DFT results

formula	space group	system	theory	remark	result	measured
Al$_{6}$P$_{3}$AsSb$_{2}$	P3m1	on the lattice of Ga6P3AsSb2	r2SCANh	-	calculated minimum direct band gap 1.496 eV	-
Zr$_{4}$VMo$_{5}$Ir$_{2}$	Amm2	+3.6% shear strain between [100] and [001]	DFT-PBEsol	-	electronic DOS in a window of about ±0.4 eV centered on the Fermi energy 0.823 states/eV per atom; energy difference ΔE with respect to the unstrained lattice 4.514 meV atom⁻¹; stress in shear 2.353 GPa	-
cubic PuAl$_{3}$	-	-	SevenNet-l3i5 (machine-learned potential)	not the ground state	formation energy -0.10 eV/atom	PuAl3 (phase not stated): formation enthalpy -180.8 kJ/mol
LaBi2O4Cl	P4/mmm	+1% biaxial strain in the (001) plane, other dimensions held	DFT-r2SCAN	-	mean distance to the closest neighbouring atom 2.442 Å; minimum first-shell distance around Cl 3.462 Å; maximum distance from Cl to its first-shell neighbors 3.995 Å	-
ordered Ti$_{5}$Ta$_{0.5}$Nb$_{0.5}$	C2/m	+3.6% biaxial strain in the (001) plane, other dimensions held	DFT-PBEsol	-	electronic DOS in a window of about ±0.4 eV centered on the Fermi energy 1.685 states/eV per atom; energy difference ΔE with respect to the unstrained lattice 33.27 meV atom⁻¹; average in-plane normal stress (+ tensile, − compressive) 8.055 GPa	-
Y$_{2}$TaCo$_{2}$	Immm	-	DFT-r2SCAN	doubtful	unit cell dimension a 3.811 Å	-
ordered RhIn$_{0.25}$Al$_{0.75}$	P4/mmm	-1% biaxial strain in the (001) plane	DFT-PBEsol	-	V/N 13.9 Å3/atom	-
PtP	R-3m	-1.5% biaxial strain in the (0001) plane	optB88-vdW	-	electronic DOS in a window of about ±0.2 eV centered on the Fermi energy 0.566 states/eV per atom; average electron speed at the Fermi level 5.806 10⁵ m/s	-
YCuGa	C2/m	-	DFT-HSE06	-	compression modulus 81 GPa	-
low quartz (silicon(IV) oxide)	-	-	DFT-PBEsol	without LO-TO splitting	highest Γ-point phonon frequency 1140 cm⁻¹	highest zone-centre phonon 1157 cm⁻¹ (1.5 K, infrared reflectivity fit)
ethenetetracarbonitrile	P$\bar{4}$3m	-	OFR2	doubtful: it includes the strain energy of another functional's geometry	energy relative to the P21/c phase -351.0 meV atom⁻¹	-
Zr6CuGa2	P-62m	-	MACE-MPA-0 (machine-learned potential)	-	compression modulus 106 GPa	-
Mo2N	I41/amd	-	PET-OMat-S (machine-learned potential)	-	V/N 12.1 Å3/atom	volume 11.76 Å³/atom (diffraction)
Nb4Ru5Al	P4/mmm	on the lattice of Mo4Ru5Al	DFT-r2SCAN	-	mean distance to the closest neighbouring atom 2.670 Å; average distance from the Nb site to its 12 nearest neighbors 2.759 Å	-
Sc$_{5}$Co$_{4}$Cu	P4/mmm	-	DFT-r2SCAN	-	electronic DOS in a window of about ±0.2 eV centered on the Fermi energy 0.449 states/eV per atom	-
LaCoZn$_{3}$	Pm$\bar{3}$m	-	mTASK	-	total magnetic moment per atom 0.26 μ_B/atom	-